## GaAlSb2 [P-4m2]
PBE results
C33: 74.42 GPa
C44: 36.16 GPa
Hill-averaged Poisson ratio: 0.245
empirically predicted hardness HV: 4.385 GPa
longitudinal sound speed in the polycrystalline material: 4.283 km/s
transverse sound velocity vt of the polycrystalline aggregate: 2.490 km/s
experimental value: Al0.5Ga0.5Sb (alloy, F-43m): Knoop hardness = 335 kgf/mm² (polycrystal)

## Cu2InGaO4 [P-3m1]
PBE+U results
C33: 354.3 GPa
C44: 19.47 GPa
Hill-averaged Poisson ratio: 0.360
longitudinal sound speed in the polycrystalline material: 5.433 km/s
transverse sound velocity vt of the polycrystalline aggregate: 2.544 km/s
Debye temperature from elastic constants: 363.8 K

## ordered Ba0.5Ca0.5F2 [R-3m]
revPBE+D3(BJ) results
C33: 101.1 GPa
C44: 33.41 GPa

## CH [P-3m1]
rev-vdW-DF2 results
C33: 28.21 GPa
C44: 4.59 GPa
Hill-averaged Poisson ratio: 0.177

## BaCd2P2 [P-3m1], on the lattice of BaCd2As2
PBE results
C33: 70.48 GPa
C44: 23.96 GPa

## GaSc2N3 [P-3m1]
PBE results
C33: 408.3 GPa
C44: 85.89 GPa
Hill-averaged Poisson ratio: 0.279
longitudinal sound speed in the polycrystalline material: 8.141 km/s
transverse sound velocity vt of the polycrystalline aggregate: 4.510 km/s
Debye temperature from elastic constants: 673.7 K

## corundum-type gallium(III) oxide
PBE results
C33: 323.5 GPa
C44: 70.91 GPa

## ordered Al0.5In0.5N [P4/mmm], in the ScInN2 lattice
PBE results
C33: 138.5 GPa
C44: 144.3 GPa
Hill-averaged Poisson ratio: 0.215
longitudinal sound speed in the polycrystalline material: 6.134 km/s
transverse sound velocity vt of the polycrystalline aggregate: 3.697 km/s
Debye temperature from elastic constants: 526.7 K

## Mg2PdZn [P4/mmm]
revPBE results
C33: 77.82 GPa
C44: 55.57 GPa

## Ga2CS [P3m1]
PBEsol results
remark: doubtful
C33: 152.7 GPa
Hill-averaged Poisson ratio: 0.242

## NbScN2Cl2 [P-6m2]
rev-vdW-DF2 results
C33: 39.69 GPa
C44: 14.09 GPa

## zirconium silicon telluride (ZrSiTe) [P4/nmm]
optB88-vdW results
C33: 40.33 GPa
C44: 27.32 GPa
Hill-averaged Poisson ratio: 0.193
longitudinal sound speed in the polycrystalline material: 4.158 km/s
transverse sound velocity vt of the polycrystalline aggregate: 2.565 km/s
Debye temperature from elastic constants: 295.4 K

## CaCdPF [P4/nmm]
PBE results
C33: 76.64 GPa
C44: 13.89 GPa
Hill-averaged Poisson ratio: 0.325
longitudinal sound speed in the polycrystalline material: 4.391 km/s
transverse sound velocity vt of the polycrystalline aggregate: 2.236 km/s
Debye temperature from elastic constants: 280.1 K

## 2H-tin(IV) sulfide [P-3m1]
PBE+D3(BJ) results
C33: 30.28 GPa
C44: 11.40 GPa
Hill-averaged Poisson ratio: 0.233
experimental value: C33 = 39 GPa (2H (also labelled 1T), trigonal berndtite, single crystal, 295 K, rho*v_L^2 from time-domain Brillouin scattering velocity)

## NbCs3O8 [I-42m]
vdW-DF-cx results
C33: 46.58 GPa
C44: 9.15 GPa
Hill-averaged Poisson ratio: 0.321
longitudinal sound speed in the polycrystalline material: 3.278 km/s
transverse sound velocity vt of the polycrystalline aggregate: 1.684 km/s
Debye temperature from elastic constants: 212.3 K

## Hf2LaNaO6 [P4/mmm]
PBE results
C33: 344.7 GPa
C44: 63.60 GPa
Hill-averaged Poisson ratio: 0.284
longitudinal sound speed in the polycrystalline material: 6.175 km/s
transverse sound velocity vt of the polycrystalline aggregate: 3.393 km/s
Debye temperature from elastic constants: 469.2 K